First-principles data

Task: estimate the r2SCAN result for a neutral missing Cl atom (6-fold site) in Cl8 Mn1 Na6 [Fm$\bar{3}$m] (30-atom cell).
Answer: total magnetic moment per cell 9 μ_B and maximum atom-resolved spin moment 4.436 μ_B

Q: What does revTPSS give for the (010) face of O5 Ta2 [Pmmn] (19.5 Å film)?
A: The CBM depth below vacuum is 4.6 eV.
Experiment gives O5 Ta2 (phase not stated) an electron affinity of 3.3 eV.

Q: What does PBE give for a (11-20) film of Al4PAs2Sb (about 8 Å thick (on the ordered crystal's own axes))?
A: The lattice constant a is 7.097 angstrom, the b-axis lattice constant is 13.63 angstrom, the average nearest-neighbor distance is 2.448 angstrom and the vertical height h between the lowest and highest atoms is 7.373 angstrom.

Task: estimate the MACE-MPA-0 (machine-learned potential) result for a neutral missing Hf atom in ordered Hf$_{0.5}$Zr$_{0.5}$O$_{2}$ [P$\bar{4}$m2] (under +2.4% of biaxial strain in the (001) plane, 48-atom cell, from the pure elements).
Answer: defect formation energy 15.4 eV

Q: What does RPBE give for MgCu2-type ZrV$_{2}$ (remark: doubtful)?
A: The near-Fermi-level density of states (DOS, window half-width ≈ 0.4 eV) is 1.827 states/eV per atom.

Task: estimate the PBEsol result for H1 Li4 P1 [I4$_{1}$/a].
Answer: total (electronic + ionic) dielectric constant 20

Task: estimate the LDA result for TiTe2 [R3m].
Answer: average Fermi velocity 2.473 10⁵ m/s

Task: estimate the PBEsol result for the (110) face of In1 Sb1 (11.6 Å film).
Answer: ionization potential 4.6 eV
In the lab, the (110) surface of In1 Sb1 (F-43m) shows an ionisation energy of 4.77 eV (single crystal, (110) face, 300 K, p-type, 5e14 cm-3, photoelectric emission).

Task: estimate the PBEsol result for a (11-20) film of SrLa (about 8 Å thick).
Answer: workfunction 2.7 eV

Q: What does PBE give for a neutral Fe-on-S antisite defect in pyrite FeS$_{2}$ [Pa$\bar{3}$] (24-atom cell)?
A: The total magnetic moment per cell is 2 μ_B and the maximum atom-resolved spin moment is 1.910 μ_B.

Task: estimate the PBE result for TiCoSi [Pnma].
Answer: lattice constant a 6.118 angstrom, b-axis lattice constant 3.708 angstrom, c 6.888 angstrom, ρ 5.733 g cm⁻³, average nearest-neighbor distance 2.393 angstrom and shortest interatomic contact 2.283 angstrom
Experiment gives it a = 6.1 Å (powder, Guinier X-ray diffraction, on the paper's own axes).

Q: What does LDA give for Bi1 K1 Rb2 [F$\bar{4}$3m]?
A: The volume is 39 Å3/atom.

Q: What does PBEsol give for the (10$\bar{1}$0) face of Ir1 Mn3 [P6$_{3}$/mmc] (13.4 Å film) (remark: doubtful)?
A: The workfunction is 4.9 eV.

Q: What does HSE06@PBE give for the (010) surface of GeSiN2O [Cc] (8.6 Å film)?
A: The theoretical E$_{g}$ is 3.6 eV.

Task: estimate the PBE result for the (010) face of ordered GaAs$_{0.5}$Sb$_{0.5}$ [Pmc2$_{1}$] (21.9 Å film).
Answer: CBM depth below vacuum 4.4 eV

Task: estimate the r2SCAN result for the (11-20) surface of LiFeSSe [P3m1] (8.8 Å film) (remark: doubtful).
Answer: workfunction 4.5 eV

Task: estimate the LDA result for Ag3Cr3SeS2Te3 [Cm].
Answer: ΔH$_{f}$ -0.1 eV atom⁻¹

Task: estimate the EAM (force field) result for Al1 Co1 [P4/mmm].
Answer: bulk modulus B$_{0}$ 157 GPa
Measurements on Al1 Co1 (CsCl type, Pm-3m) find a bulk modulus of 162 GPa.

Q: What does PBE give for InScO3 [C2/m]?
A: The ΔH$_{f}$ is -2.5 eV atom⁻¹.

Task: estimate the PBEsol result for the (11$\bar{2}$0) face of As2 In3 P1 [P3m1] (4.3 Å film).
Answer: average nearest-neighbor distance 2.539 angstrom, film thickness t from the outermost nuclear positions 2.784 angstrom and shortest interatomic contact 2.484 angstrom

Q: What does LDA give for the (100) face of Mo1 N1 Ti1 [I$\bar{4}$m2] (8.5 Å film)?
A: The near-Fermi-level density of states (DOS, window half-width ≈ 0.2 eV) is 0.759 states/eV per atom.

Q: What does PBEsol give for Cl on the O site in Ge1 Hf1 O4 [I4$_{1}$/a] (1 in 16)?
A: The theoretical max. energy gap near E$_{F}$ is 2.764 eV and the theoretical HOMO-LUMO energy gap ΔE$_{HL}$ is 0.000 eV.

Task: estimate the r2SCAN result for a free-standing 2D crystal of ordered GaSe$_{0.5}$S$_{0.5}$ (remark: doubtful).
Answer: CBM depth below vacuum 3.5 eV

Task: estimate the PET-OMat-S (machine-learned potential) result for a neutral Si vacancy in Zn2SiO4 [I-42d] (28-atom cell, from the pure elements).
Answer: defect formation energy 14.2 eV

Q: What does PBE give for a (100) surface slab of Al1 Ge1 Mn1 (about 10 Å thick, with Fe for the outermost Mn)?
A: The net magnetization is 0.7 μB per atom.

Task: estimate the PW91 result for the (110) surface of AlSb [F-43m] (19.8 Å film).
Answer: CBM depth below vacuum 4.1 eV
As measured, it has an electron affinity of 3.6 eV ((110) face, photoelectric threshold minus the band gap).

Q: What does PBEsol give for Be3 Mg1 [P$\bar{6}$m2]?
A: The bulk modulus B$_{0}$ is 80 GPa.

Task: estimate the rev-vdW-DF2 result for P substituting for Se (next to 3 Ti) in TiMoS2Se2 [P3m1] (1 in 8).
Answer: near-Fermi-level density of states (DOS, window half-width ≈ 0.4 eV) 0.310 states/eV per atom

Q: What does PET-OMAD-S (machine-learned potential) give for NaCl-type ScC?
A: The ΔH$_{f}$ is -0.2 eV atom⁻¹.

Task: estimate the LDA result for Fe2P-type Pt2Ge [P-62m].
Answer: near-Fermi-level density of states (DOS, window half-width ≈ 0.4 eV) 0.228 states/eV per atom

Task: estimate the HSE06@PBE result for the (001) face of Al2 O7 Si2 [C2/c] (13.2 Å film).
Answer: ionization potential 8.2 eV

Task: estimate the PBEsol result for the (11-20) surface of CdHgTe2 [P3m1] (6.9 Å film).
Answer: theoretical direct gap E$_{g}$,dir 1.463 eV